Simulation summary

formula, symmetry, case, lab value, method, remark, result
alpha-tantalum hemicarbide, P-3m1, -, "a = 3.104, c = 4.941 Å (Mo2C type, pseudohexagonal), density = 14.9 g/cm³ (X-ray density)", DFT-PBEsol, -, unit-cell parameter a 3.098 Å; cell parameter along the c axis 4.924 Å; density 15.17 g/cm^3; average nearest-neighbor distance 2.180 Å
W3MoSe3Te5, Pm, +0.8% uniaxial strain parallel to [010], -, r2SCAN+D3(BJ), -, first-shell Se bond distance (max.) 2.697 Å
Fe-Co-Pt compound Fe2Co3Pt3, P4mm, -0.5% uniaxial strain parallel to [100], -, DFT-PBEsol, -, electronic density of states near the Fermi level (within about 0.2 eV) 0.827 states/eV per atom; spin polarization ratio near the Fermi energy -35.45 %; largest local spin magnetic moment μ_spin 2.898 Bohr magnetons; strain energy 0.171 meV/atom; uniaxial tensile stress (negative in compression) -0.923 GPa
Mo4S3Se4Te, Pm, -, -, GFN1-xTB (tight binding), doubtful: it relaxed to a cell whose proportions differ from the given one's by over 8%, cell volume per atom 19 Å^3/atom
Pb2HfZrO6, P4/mmm, at 9 GPa, -, DFT-PBEsol, -, unit-cell parameter a 4.061 Å; cell parameter along the c axis 8.125 Å; density 9.665 g/cm^3; average nearest-neighbor distance 2.194 Å; shortest center-to-vertex distance in the Pb coordination polyhedron 2.866 Å; first-shell Pb bond distance (max.) 2.879 Å
CaCu5, P6/mmm, -, -, DFT-PBEsol, -, electronic density of states near the Fermi level (within about 0.2 eV) 0.421 states/eV per atom
zirconium hafnium molybdenum silicide ZrHfMoSi6, P2, -, -, MACE-MPA-0 (machine-learned potential), -, modulus of rigidity (Hill average) 99.09 GPa; aggregate Young's modulus Y (VRH) 252.2 GPa; ν_VRH 0.273; isotropic aggregate VP 7.020 km s⁻¹; vt (polycrystal) 3.925 km s⁻¹; Debye temperature ΘD from the average sound velocity 523.7 K
NbP, Fm-3m, -, "NbP (tetragonal, I41md): density = 6.5 g/cm³ (298 K)", DFT-PBEsol, -, density 6.504 g/cm^3; average nearest-neighbor distance 2.510 Å; unit-cell parameter a 5.020 Å; avg. NN distance at the P site (6 neighbors) 2.510 Å
SiCO4, Cmmm, at 15 GPa, -, PBEsol+D3(BJ)-ATM, -, cell volume per atom 7 Å^3/atom
Ni4GeSi3, R3, -, -, DFT (r2SCAN), doubtful: it includes the strain energy of another functional's geometry, formation energy per atom -0.3 eV/atom
Ta2W3C2N3, P3m1, (0001) in-plane biaxial strain of +0.5%, -, DFT-PBEsol, -, unit-cell parameter a 2.922 Å; cell parameter along the c axis 14.19 Å; density 15.50 g/cm^3; average nearest-neighbor distance 2.191 Å; shortest center-to-vertex distance in the N coordination polyhedron 2.179 Å; first-shell N bond distance (max.) 2.251 Å
lithium fluoride, Fm-3m, +1.6% uniaxial strain parallel to [001], -, DFT (LDA), -, hole effective mass mh* harmonically averaged over directions 2.307 m₀; strain energy 0.520 meV/atom; uniaxial tensile stress (negative in compression) 2.033 GPa
In2NSb, P4/mmm, -, -, DFT-PBE, -, electronic density of states near the Fermi level (within about 0.2 eV) 0.581 states/eV per atom; average Fermi velocity 5.289 10⁵ m/s
LaAlO3, I4/mcm, -, LaAlO3 (Pm-3m): volume = 11.11 Å³/atom (diffraction), DFT (LDA), -, cell volume per atom 11 Å^3/atom
BaSrCoNiO5, Pmmm, -, -, PET-OMat-S (machine-learned potential), -, cell volume per atom 13 Å^3/atom
TiPdPt2Si3Ge, Pm, -, -, DFT-PBEsol, -, cell volume per atom 15 Å^3/atom